DFT results

## RbAg3Cl4 (Pm-3m)
DFT (LDA) results
hole mass (harmonic mean over directions): 0.746 m_e
shear modulus (Hill average): 11.98 GPa
Young's modulus (Hill average): 33.24 GPa
highest zone-centre vibration of the computed cell: 311.9 cm⁻¹
Poisson's ratio (Hill average): 0.388
longitudinal speed of sound in a polycrystal: 3.556 km/s

## Al3P2Sb (No. 119), +1.6% biaxial (001) strain at constant perpendicular cell length
DFT-PBEsol results
mean distance to the nearest neighbour: 2.463 Å
shortest distance from Sb to its first shell of neighbours: 2.630 Å
longest distance from Sb to its first shell of neighbours: 2.630 Å

## zinc-blende CdS (No. 216), (110) biaxial strain, ε = +1.5%
DFT-PBEsol results
volume: 25 Å³ per atom
experiment: unstrained CdS (F-43m): volume 24.81 Å³/atom (diffraction)

## AlAs, (110) biaxial strain, ε = -0.75%
GFN1-xTB (tight binding) results
energy relative to the unstrained cell: 0.895 meV/atom
mean in-plane stress, positive in tension: -0.891 GPa